InGaAsP (space group P4̄m2), uniaxially strained by -0.75% along [001] by hybrid DFT (HSE06) -> average Poisson strain 0.250 %
MgVO3 (space group Cmcm), -0.8% biaxial strain in the (100) plane by HISS -> highest spin magnetic moment among all atomic sites 0.779 μB, energy relative to the unstrained structure 1.648 meV/atom, mean in-plane stress (negative in compression) -2.434 GPa
Mg₂ZnO₃ (space group Immm) by DFT (PBEsol) -> V/N 11 Å^3/atom
NaFeSe₃ (space group R3̄) by LMBJ -> highest spin magnetic moment among all atomic sites 2.569 μB
L12 CoPt₃ by DFT (r2SCAN) -> DOS within ~0.4 eV of E_F 0.782 states/eV per atom, spin polarization ratio near the Fermi energy -18.83 %, highest spin magnetic moment among all atomic sites 2.268 μB [measured: ordered moment 1.64 μB (for Co, polarized neutron diffraction)]
Co2Ga3 (space group P-3m1) by AM05 -> V/N 13 Å^3/atom
wurtzite InSb (space group P63mc), +3.6% shear strain between [1-100] and [0001] by DFT (r2SCAN) (remark: without LO-TO splitting) -> highest Γ-point phonon frequency 176 cm-1 [measured: unstrained InSb (F-43m): highest zone-centre phonon 179.5 cm⁻¹ (300 K, THz-TDS and far-FTIR reflectivity)]
FeAs2 (space group Pnnm) by DFT (r2SCAN) -> V/N 15 Å^3/atom [measured: volume 15.24 Å³/atom (diffraction)]